formula	space group	system	method	remark	result	observed
GeSb2Te4	R-3m	substitutional Sn on the Ge site, on 1 of 4 sublattice sites	GGA-PBEsol	-	DOS within ~0.4 eV of EF 0.468 states/eV per atom	-
NaPb	P4/mmm	(110) surface, 9.5 Å film	MACE-MPA-0 (machine-learned potential)	-	surface energy 0.28 J m⁻²	-
Hf4ZrN5	Immm	(010) surface, 4.5 Å film	GGA-PBEsol	-	DOS within ~0.2 eV of EF 0.453 states/eV per atom	-
K3B2Ta3O12	P-62m	-	GGA-PBEsol	-	atomic volume 13.1 A^3/atom	volume = 13.02 Å³/atom (diffraction)
(100)-oriented Pd2InSb surface	Pmma	slab thickness = 5.3 Å	GGA-PBE	-	mean distance to the closest neighbouring atom 2.715 Å; separation of the film's two opposite outermost atomic planes 3.040 Å; minimum interatomic distance 2.636 Å	-
(010)-oriented ordered Hf0.5Ti1.5N surface	Amm2	slab thickness = 10.4 Å	GGA-PBE	doubtful: it includes the strain energy of another functional's geometry	surface energy 2.24 J m⁻²	-
TaMoS2Se2	P3m1	neutral S-on-Mo antisite, (0001)-oriented, in-plane biaxial strain of -1.5%, supercell size 24 atoms	PBE+D3(BJ)	-	mean outward relaxation of the nearest neighbours around the defect 0.080 Å; largest displacement of a host atom 0.124 Å	-
HfGeSi4N8	I-4	neutral Ge-on-Si antisite, 28-atom cell, from the pure elements	GGA-PBE	doubtful: it includes the strain energy of another functional's geometry	ΔEf 2.60 eV	-